{"compound": "MgPt5Al4", "space_group": "P4/mmm", "method": "r²SCAN-L", "average volume per atom [Å³ per atom]": 15}
{"compound": "MnAu2Ga", "space_group": "Pmmm", "method": "PBEsol", "ΔEf [eV/atom]": -0.1}
{"compound": "Ga₄Se₃S", "space_group": "Cm, no. 8", "system": "Cm order with 50% unlike pairs", "method": "rVV10", "ΔEf [eV/atom]": -0.6}
{"compound": "MoTiS₂Te₂", "space_group": "P6̄m2, no. 187", "system": "+1.5% biaxial strain in the (0001) plane", "method": "rev-vdW-DF2", "mean density of states in a window of roughly ±0.2 eV centred on EF [states/eV per atom]": 0.661, "spin polarization P close to the Fermi level [%]": 31.52, "largest local spin magnetic moment μ_spin [μ_B]": 0.192, "E_strained − E_unstrained [meV atom⁻¹]": 4.028, "mean in-plane normal stress in the tension-positive convention [GPa]": 2.177}
{"compound": "B2 iron monoaluminide", "method": "LDA", "mean density of states in a window of roughly ±0.2 eV centred on EF [states/eV per atom]": 1.141, "mean magnitude of the group velocity on the Fermi surface [10⁵ m/s]": 3.213, "spin polarization P close to the Fermi level [%]": -54.23, "largest local spin magnetic moment μ_spin [μ_B]": 0.606, "experimental value": "ordered moment 0 μB (for Fe)"}
{"compound": "AsSe₂", "space_group": "C2/m, no. 12", "method": "PBEsol+D3(BJ)", "average volume per atom [Å³ per atom]": 23}
{"compound": "CrTa₂Ge₃C₆", "space_group": "P3m1, no. 156", "system": "on the lattice of Ta2TiGe3C6", "method": "PBEsol+SOC", "mean density of states in a window of roughly ±0.4 eV centred on EF [states/eV per atom]": 0.356, "largest local spin magnetic moment μ_spin [μ_B]": 2.001, "maximum magnitude of the site-projected orbital moment [μ_B]": 0.017}
{"compound": "YLa₂O₂", "space_group": "I4/mmm, no. 139", "method": "PET-OMat-S (machine-learned potential)", "VRH shear modulus G [GPa]": 21.94, "Young's modulus (Voigt–Reuss–Hill average) [GPa]": 53.55, "elastic modulus C11 [GPa]": 80.28, "elastic modulus C12 [GPa]": 20.04, "elastic modulus C13 [GPa]": 16.35, "elastic modulus C33 [GPa]": 39.15}
{"compound": "Pb2GeS4", "space_group": "P21/m", "method": "PBEsol", "average volume per atom [Å³ per atom]": 24, "experimental value": "Pb2GeS4 (P21/c): volume 25.22 Å³/atom (diffraction)"}
{"compound": "Al₃GaInY₂Sb₇", "space_group": "Cm, no. 8", "method": "r²SCAN", "average volume per atom [Å³ per atom]": 31}
{"compound": "CoTa₅", "space_group": "P4/mmm, no. 123", "method": "MACE-MPA-0 (machine-learned potential)", "lowest q = 0 optical phonon frequency ν_opt (minus sign if imaginary) [1/cm]": 49.22}
{"compound": "Bi₄Cu₂Ba", "space_group": "Cmmm, no. 65", "method": "r²SCAN+D3(BJ)", "maximum first-shell bond length around copper [angstrom]": 2.543}
{"compound": "CH₇N₇O₄", "space_group": "Pc, no. 7", "system": "+1.5% biaxial strain in the (001) plane, other dimensions held", "method": "r²SCAN+D3(BJ)", "remark": "doubtful", "conduction-band effective mass [m₀]": 7.10}
{"compound": "Hf8Pd4As3P", "space_group": "Cm", "method": "PET-OMat-S (machine-learned potential)", "ΔEf [eV/atom]": -0.8}
{"compound": "Au₂Cu₃Pd₃", "space_group": "Cmmm, no. 65", "system": "+1% biaxial strain in the (001) plane", "method": "WC", "mean density of states in a window of roughly ±0.2 eV centred on EF [states/eV per atom]": 0.465, "E_strained − E_unstrained [meV atom⁻¹]": 1.371, "mean in-plane normal stress in the tension-positive convention [GPa]": 1.205}
{"compound": "AlGa2N3", "space_group": "Cmc21", "system": "-1.5% uniaxial strain along [001]", "method": "GLLB-SC", "conduction-band effective mass [m₀]": 0.25}